| crystal | symmetry | case | theory | result | measured |
|---|---|---|---|---|---|
| Ba2NiAg3Si2 | P3m1 | on the lattice of Ba2NiCu3Si2 | MACE-MPA-0 (machine-learned potential) | VRH shear modulus G 25.41 GPa; Young's modulus (Voigt–Reuss–Hill average) 69.33 GPa; single-crystal elastic constant C11 142.8 GPa; single-crystal elastic constant C12 74.31 GPa; single-crystal elastic constant C13 66.72 GPa; single-crystal elastic constant C33 91.41 GPa | - |
| trigonal C2Ge2Ta3Ti | P3m1, No. 156 | - | HSE06 hybrid DFT | average volume per atom 13.8 Å3/atom | - |
| T-phase BiFeO3 | - | under uniaxial strain of +1.5% in the [100] direction | rev-vdW-DF2 | me* 1.77 mₑ | - |
| orthorhombic SSeZn2 | Pmc2_1, No. 26 | - | DFT (PBEsol) | orientationally averaged effective hole mass (harmonic average) 0.352 mₑ; median optical transition energy 5.633 eV | - |
| orthorhombic EuZn | Pnma, No. 62 | in the unit cell of EuAg | DFT (PBEsol) | total magnetic moment per atom 3.64 μB per atom | - |
| tetragonal CSi | P-4m2, No. 115 | (001) in-plane biaxial strain of +1% | MEAM (force field) | average volume per atom 10.6 Å3/atom | unstrained CSi (24-layer polytype, R3m): volume = 10.37 Å³/atom (diffraction) |
| triclinic C12H18As2O5 | P1, No. 1 | at a pressure of 1.5 GPa | rVV10 | calculated direct gap Eg,dir 1.373 eV | - |
| C16H11IO | P1 | at 2 GPa | GLLB-SC | me* 2.50 mₑ | - |